DFT results

According to rev-vdW-DF2, Ti2N2ICl (space group Pmm2) has a mean atomic volume of 18.7 Å³ per atom. At the r²SCAN level, Th₂O₂NH (space group P-4m2) shows a bulk modulus of 170 GPa. At the r²SCAN+U level, U₅Ce₂O₁₃ (space group C2) shows a density of 9.41 g/cm^3 and a decomposition energy ΔE_d (compound minus competing phases) of 39 meV atom⁻¹. According to HSE, PaCsO₃ (space group P6₃/mmc) has a calculated band gap E_g of 4.91 eV. At the r²SCAN level, Co₂CaB₂ (space group P6₂22) shows a magnetic moment per atom of 0.00 μB per atom. At the r²SCAN level, ZrKCs₂OF₅ (space group I4mm) shows a density of 4.19 g/cm^3, a decomposition energy ΔE_d (compound minus competing phases) of -5 meV atom⁻¹ and a crystal binding energy relative to isolated atoms of 4.90 eV per atom. According to GGA-PBE, LiNa₇Te (space group P4/nmm) has a mean atomic volume of 34.0 Å³ per atom. According to r²SCAN, TaPdIn (space group F-43m) has a density of 11.23 g/cm^3, a decomposition energy ΔE_d (compound minus competing phases) of 278 meV atom⁻¹ and a crystal binding energy relative to isolated atoms of 4.92 eV per atom. At the GGA-PBE level, W2Co3Si (space group P63/mmc) shows a mean atomic volume of 12.1 Å³ per atom. At the GGA-PBE level, HfRb₂Te₃ (space group Cmc2₁) shows a magnetic moment per atom of 0.00 μB per atom. At the r²SCAN+rVV10 level, Zr2Te3I (space group P-3m1) shows a mean atomic volume of 31.1 Å³ per atom. At the r²SCAN level, CaEuO2 (space group P4/mmm) shows a highest magnetic moment on any atom of 6.60 μB, a spontaneous magnetization of 1.35 T, an abs(P(E_F)) of 82 % and an E(lowest non-FM order) − E(FM) of 6 meV per magnetic atom. At the r²SCAN+rVV10 level, Eu₂LiNaF₆ (space group R-3) shows a mean atomic volume of 12.6 Å³ per atom. According to r²SCAN, Cd₄CsAs₃ (space group P4/mmm) has a shear modulus of 16 GPa and a Young's modulus of 41 GPa. According to GGA-PBE, AuY (space group Cmcm) has a mean atomic volume of 24.1 Å³ per atom. Measurements on AuY (Pm-3m) find a volume of 22.54 Å³/atom (diffraction). At the r²SCAN level, Fe₆Mn₂Nb₄Y (space group P6/mmm) shows a mean atomic volume of 15.0 Å³ per atom.